UO2Cl2 (Pnma): theory against experiment

Density. Calculations give 4.99 g/cm³ with DFT (PBE), 5.47 g/cm³ with r²SCAN+rVV10, 5.25 g/cm³ with DFT (r2SCAN) and 5.23 g/cm³ with r²SCAN+U. Experiment gives 5.4 g/cm³.

Formation energy. Calculations give -2.405 eV/atom with DFT (PBE), -2.53 eV/atom with r²SCAN+U, -2.645 eV/atom with r²SCAN+rVV10 and -2.625 eV/atom with DFT (r2SCAN). Measurements give -1243.6 kJ/mol, or -2.5778 eV/atom (formation enthalpy, single crystal, 298.15 K, solution calorimetry) and -1246.4 kJ/mol, or -2.5836 eV/atom (formation enthalpy, powder, 298.15 K, solution calorimetry).

Volume. Calculations give 20.71 Å³/atom with r²SCAN+rVV10, 21.64 Å³/atom with r²SCAN+U, 21.56 Å³/atom with DFT (r2SCAN) and 22.7 Å³/atom with DFT (PBE). In the lab it is 20.99 Å³/atom (diffraction).